1. ordered GaTe0.5Se0.5 (P-3m1), -1.2% uniaxial strain along [0001]: r2SCAN+D4 computed Eg^dir 0.861 eV [lab value: GaTe0.5Se0.5 (alloy, monoclinic, C2/m): band gap = 1.8 eV (nanostructure, photoluminescence)]
2. ordered Mg0.25Cd0.5Zn0.25S (I-4): GGA-PBE B0 58 GPa
3. CuBi (R-3m): GGA-PBE density of states within about 0.2 eV of the Fermi energy 0.469 states/eV per atom, average Fermi velocity 11.75 10⁵ m/s
4. AgI-IV, +3% biaxial strain in the (001) plane, other dimensions held: r2SCAN0 computed Eg^dir 3.340 eV [lab value: unstrained AgI (P63mc): band gap = 2.8 eV]
5. ordered Si0.25Sn0.75Se2 (Cmmm), at 1 GPa: GGA-PBEsol mean atomic volume 25 Å^3/atom
6. KScSTe (R3m), -0.75% uniaxial strain along [11-20]: GGA-PBE avg. transverse strain εT 0.183 %
7. Pb4Ti2Sb2O13 (Imm2), -1.5% biaxial strain in the (100) plane: GGA-PBE computed Eg^dir 2.033 eV
8. C3Si2 (R3m), -2% biaxial strain in the (11-20) plane: GGA-PBEsol a-axis lattice constant 2.952 Å, c-axis lattice parameter 36.77 Å, calculated density 3.265 g/cc, average distance from each atom to its closest neighbor 1.706 Å, shortest C–X distance (X in the first shell) 1.515 Å, longest C–X distance (X = first-shell neighbor) 1.852 Å
9. H2PbO2 (Cm): HSE06@PBE computed band gap 3.4 eV
10. CoAg2Al (P3m1), at 15 GPa: LDA (VWN) density of states within about 0.2 eV of the Fermi energy 0.612 states/eV per atom, average Fermi velocity 4.288 10⁵ m/s, electron spin polarization in an energy window around EF -8.30 %, maximum site-projected spin moment 0.522 μ_B
11. ordered Ba0.75Sr0.25Zr0.5Hf0.5O3 (I4mm): GGA-PBEsol mean atomic volume 14 Å^3/atom
12. Mo2Se3Te (P3m1), +1% biaxial strain in the (0001) plane, other dimensions held: r²SCAN (remark: doubtful) electron band mass 0.74 m_0
13. TaIrCo2 (P4/mmm): MACE-MPA-0 (machine-learned potential) softest optical mode frequency at q = 0 (negative if unstable) 103.2 cm^-1
14. ScAlO3 (Cm): mBJ (remark: doubtful) harmonic average of the effective mass of holes over crystal directions 3.760 m_0
15. TaNb3VN5 (Cm), -3.6% biaxial strain in the (001) plane, other dimensions held: PET-OMat-S (machine-learned potential) total energy per atom referenced to zero strain 75.43 meV per atom, average in-plane normal stress (+ tensile, − compressive) -34.59 GPa
16. BaCrO3 (Pm-3m), on the lattice of BaMoO3: r²SCAN magnetic moment per atom 0.4 μ_B/atom